Computed values

Q: What does MS2 give for gallium phosphide?
A: The average volume per atom is 20.7 A^3/atom.
As measured, it has a volume of 20.24 Å³/atom (diffraction).

Task: estimate the PET-OMat-S (machine-learned potential) result for RuCo2Ni in P4/mmm (remark: not the ground state).
Answer: average volume per atom 11.6 A^3/atom

Q: What does vdW-DF-cx give for ordered GaTe0.25Se0.75 in P3m1?
A: The average volume per atom is 26.7 A^3/atom.

Task: estimate the PBE+D3 result for ordered In0.5Ga0.5S in P6_3mc.
Answer: average volume per atom 24.2 A^3/atom

Q: What does DFT-PBE give for spinel CdCr2S4 in Fd-3m?
A: The average volume per atom is 19.5 A^3/atom.
In experiments on it, the volume is 19.05 Å³/atom (diffraction).

Task: estimate the DFT-PBEsol result for YGaAl2N4 in C2/m (uniaxially strained by -0.5% along [100]).
Answer: average volume per atom 10.1 A^3/atom

Task: estimate the DFT-PBEsol result for La2YTaO7 in Cmmm.
Answer: average volume per atom 14.4 A^3/atom

Task: estimate the DFT-PBEsol result for ordered W0.5Mo0.5O3 in Fm-3m ((001) biaxial strain, ε = +1%).
Answer: average volume per atom 13.9 A^3/atom

Q: What does MACE-MPA-0+D3(BJ) (machine-learned potential) give for CdZnSnO4 in Pmc21 (at 4 GPa)?
A: The average volume per atom is 11.7 A^3/atom.

Q: What does EAM (force field) give for Fe3Co5 in Pmm2?
A: The average volume per atom is 11.3 A^3/atom.

Q: What does SevenNet-l3i5 (machine-learned potential) give for 2H-silver gallium oxide?
A: The average volume per atom is 12.6 A^3/atom.
In experiments on AgGaO2 (Pna21), the volume is 13.59 Å³/atom (293 K, diffraction).

Q: What does DFT-PBE give for ordered PbHf0.5Zr0.5S3 in Pmm2?
A: The average volume per atom is 26.3 A^3/atom.

Q: What does DFT-r2SCAN give for ordered Mg0.25Cd0.25Hg0.5Te in Pmm2 (uniaxially strained by +0.75% along [001])?
A: The average volume per atom is 35.1 A^3/atom.

Task: estimate the DFT-PBEsol result for Hf3Pt in P63/mmc (at 10 GPa).
Answer: average volume per atom 18.0 A^3/atom

Q: What does PBE+D3(BJ) give for hcp silver in P6_3/mmc ((0001) biaxial strain, ε = -3.6%)?
A: The average volume per atom is 16.2 A^3/atom.
When unstrained Ag (P63/mmc) is measured, the volume is 17.81 Å³/atom (diffraction).

Q: What does rev-vdW-DF2 give for SnReS3Se in P3m1?
A: The average volume per atom is 21.3 A^3/atom.

Q: What does DFT-PBE give for Lu2AlAs3 in P-6m2?
A: The average volume per atom is 22.3 A^3/atom.

Q: What does SevenNet-0 (machine-learned potential) give for Cu2TlS2 in I4/mmm?
A: The average volume per atom is 19.4 A^3/atom.
Experiment gives it a volume of 19.09 Å³/atom (diffraction).

Task: estimate the PET-OMat-S (machine-learned potential) result for Mn3PtNi8 in P4/mmm ((001) biaxial strain, ε = +3.6%).
Answer: average volume per atom 12.0 A^3/atom

Task: estimate the MACE-MPA-0 (machine-learned potential) result for Fe3CoB2 in Fmm2 (uniaxially strained by +2.4% along [010]).
Answer: average volume per atom 9.0 A^3/atom

Q: What does DFT-PBE give for Fe3Co2Ni in P4/mmm ((100) biaxial strain, ε = -1%)?
A: The average volume per atom is 11.6 A^3/atom.

Task: estimate the MACE-MPA-0 (machine-learned potential) result for Hf2ZrSiO8 in I-4m2.
Answer: average volume per atom 12.3 A^3/atom

Q: What does DFT-r2SCAN give for HfSi2O6 in C2?
A: The average volume per atom is 15.2 A^3/atom.

Q: What does DFT-PBEsol give for ordered Cd0.25Hg0.25Zn0.5Se in P3m1 ((0001) biaxial strain, ε = +2%)?
A: The average volume per atom is 26.1 A^3/atom.

Q: What does PBE+U give for Mg4ScCrO7 in P6_3/mmc?
A: The average volume per atom is 12.0 A^3/atom.

Q: What does GFN1-xTB (tight binding) give for β-silicon nitride (at 4 GPa, starting from the P63/m structure)?
A: The average volume per atom is 11.1 A^3/atom.
In experiments on Si3N4 (P63/m) at ambient pressure, the volume is 10.39 Å³/atom (200 K, diffraction).

Q: What does SevenNet-l3i5 (machine-learned potential) give for tungsten(VI) oxide in Pm-3m (uniaxially strained by -0.8% along [001])?
A: The average volume per atom is 14.3 A^3/atom.
When unstrained WO3 (P21/c) is measured, the volume is 13.22 Å³/atom (diffraction).

Q: What does PBE+D3(BJ) give for NbTaS2Se2 in P3m1?
A: The average volume per atom is 20.0 A^3/atom.

Task: estimate the SevenNet-0+D3(BJ) (machine-learned potential) result for ScInN2 in I41/amd (at 10 GPa).
Answer: average volume per atom 11.4 A^3/atom

Task: estimate the PBE+D3(BJ) result for AlN in F-43m.
Answer: average volume per atom 10.5 A^3/atom
When AlN (P63mc) is measured, the volume is 10.43 Å³/atom (diffraction).

Task: estimate the PET-OMAD-S (machine-learned potential) result for BaCuF4 in Cmc2_1.
Answer: average volume per atom 14.1 A^3/atom
Measurements on it find a volume of 14.46 Å³/atom (diffraction).

Task: estimate the DFT (LDA) result for Ga2NP in P-6m2.
Answer: average volume per atom 16.5 A^3/atom